Calculated properties

compound	symmetry	case	method	remark	result	observed
ZnCdO2	I-42d	at 12 GPa	r2SCAN+rVV10	-	calculated minimum vertical band gap 0.457 eV	-
gallium(III) sulfide	R3̄c, #167	-	GAM	-	cell volume per atom 19.2 A^3/atom	Ga2S3 (Cc): volume 21.34 Å³/atom (294 K, diffraction)
AuPtRuV	Pmmm, #47	biaxially strained by +3% in the (100) plane	SOGGA	-	cell volume per atom 14.7 A^3/atom	-
Cd₃AgLa₂	P6̄m2, #187	-	PBEsol+SOC	-	density of states within about 0.2 eV of the Fermi energy 0.715 states/eV per atom	-
Zn₃HgCdS₃Te₂	Cm, #8	-	r2SCAN meta-GGA	-	electron effective mass m* 0.12 m₀	-
Cd2AgSn	F-43m	-	DFT-LDA	-	softest optical mode frequency at q = 0 (negative if unstable) 58.39 cm⁻¹	-
Sr2Ag2AsPO8	Amm2	-	AM05	-	calculated minimum vertical band gap 2.361 eV	-
LaAlTe2	Pm	-1.2% uniaxial strain along [001]	HSE06 hybrid DFT	-	cell volume per atom 29.0 A^3/atom	-
SnZnAu₂Mg	P3m1, #156	-	PET-MAD-S 1.6 (machine-learned potential)	without LO-TO splitting	ω_max(Γ) 254 cm⁻¹	-
Si₂CSn	Fmm2, #42	biaxially strained by +3% in the (010) plane	HSE06 hybrid DFT	-	calculated electronic band gap 0.26 eV	-
ScTlTe3	Cmc21	-	r2SCAN+D3(BJ)	-	mass per unit volume 6.298 g/cm³; average nearest-neighbour interatomic distance 2.866 angstrom; cell parameter a 4.316 angstrom; b-axis lattice constant 21.69 angstrom; unit-cell edge length c 7.123 angstrom; average nearest-neighbor distance at the 4-coordinate Tl site 2.874 angstrom	-
ordered Cd₀.₂₅Hg₀.₇₅Te	R3m, #160	at 1.5 GPa	GGA-PBEsol	without LO-TO splitting	ω_max(Γ) 156 cm⁻¹	-